## rock-salt SrTe (space group Fm-3m), -1% uniaxial strain along [001]
PBEsol results
theoretical density: 4.979 g/cc
⟨dNN⟩: 3.274 Å
min. Sr–1NN distance: 3.274 Å
largest Sr–ligand distance in the first coordination shell: 3.311 Å
average lateral strain: 0.108 %
measured: unstrained SrTe (rock-salt, Fm-3m): density 4.83 g/cm³

## antifluorite dilithium selenide (space group Fm-3m, cubic), +2% biaxial strain in (111), no Poisson relaxation
PBEsol results
⟨dNN⟩: 2.584 Å
min. Li–1NN distance: 2.584 Å
largest Li–ligand distance in the first coordination shell: 2.618 Å

## vacancy-ordered double perovskite cesium chlorostannate (space group Fm-3m, cubic), -0.5% biaxial strain parallel to (001)
WC results
computed direct band gap: 2.624 eV
measured: unstrained Cs2SnCl6 (Fm-3m): optical gap 4.39 eV (powder, UV-vis absorption edge)

## tetragonal calcium dicarbide
PET-OMat-S (machine-learned potential) results
volume: 16 A^3/atom
measured: CaC2 (P-1): volume 16.32 Å³/atom (diffraction)

## B3P2N (space group Imm2, orthorhombic)
PBEsol results
hole eff. mass (directional harmonic avg.): 0.282 m0
Hill-averaged shear modulus GH: 189.9 GPa
polycrystalline Young's modulus (Hill): 436.6 GPa
Γ-point frequency of the computational cell's topmost phonon branch: 972.5 cm⁻¹
mixing enthalpy with respect to F-43m BP and F-43m BN: 325.3 meV/atom
Hill-averaged Poisson ratio: 0.149

## Sc2GaN3 (space group I4/mmm)
PBEsol results
CBM effective mass: 0.24 m0

## TaTiMoP3 (space group P3m1)
r²SCAN results
bulk elastic modulus: 187 GPa

## AgScO2 (space group P63/mmc, hexagonal)
PET-OMAD-S (machine-learned potential) results
lattice thermal conductivity (κxx + κyy + κzz)/3 at room temperature: 16.53 W/(m K)
in-plane (⊥ c) lattice thermal conductivity at room temperature: 14.76 W/(m K)
lattice thermal conductivity κL along c at room temperature: 20.07 W/(m K)
directionally averaged lattice thermal conductivity at room temperature without isotope scattering: 16.58 W/(m K)

## Ba2PI (space group R-3m, rhombohedral)
LDA results
computed direct band gap: 0.965 eV

## B2 ruthenium monoaluminide (space group Pm-3m, cubic)
PBE results
remark: doubtful
avg. Fermi velocity vF: 5.376 10⁵ m/s

## cooperite (platinous sulfide), -3% biaxial strain parallel to (001)
r²SCAN results
computed Eg: 0.6 eV
measured: unstrained PtS (tetragonal, B17, P42/mmc): optical gap 0.8 eV (polycrystal)

## AlB2-type hafnium diboride
LDA results
C33: 497.0 GPa
C44: 288.6 GPa
Hill-averaged Poisson ratio: 0.140
polycrystalline P-wave velocity: 7.368 km s⁻¹
isotropic aggregate VS: 4.768 km s⁻¹
θD from elastic constants: 734.0 K
measured: Poisson's ratio 0.12 (polycrystal), Debye temperature 499 K (calorimetric, low-temperature heat capacity)

## HfZr2C3 (space group P-3m1, trigonal), in the unit cell of HfTa2C3
PBEsol results
intrinsic resistivity at 300 K: 9 uOhm cm

## Au5Ag (space group R32)
optB86b-vdW results
DOS within ~0.2 eV of EF: 0.304 states/eV per atom

## hcp rhenium
r²SCAN results
DOS within ~0.2 eV of EF: 0.800 states/eV per atom
avg. Fermi velocity vF: 5.703 10⁵ m/s
Drude plasma energy ħω_p averaged over directions: 7.669 eV
ωp (basal plane): 7.000 eV
free-carrier plasma energy in the c direction: 8.857 eV
direction-averaged ρλ: 6.093 10⁻¹⁶ Ω m²

## CuAu-ordered Ga2AsSb (space group P-4m2)
PBEsol results
computed Eg: 0.0 eV
measured: GaAs0.5Sb0.5 (alloy, F-43m): band gap 0.81 eV